compound, space group, functional, volume [Å^3/atom], observed
trigonal MoCo₃Si₅ (molybdenum cobalt silicide), P3m1, MACE-MPA-0 (machine-learned potential), 14, -
sulvanite Cu₃S₄V, P4̄3m, MACE-MPA-0+D3(BJ) (machine-learned potential), 19, volume = 19.59 Å³/atom (diffraction)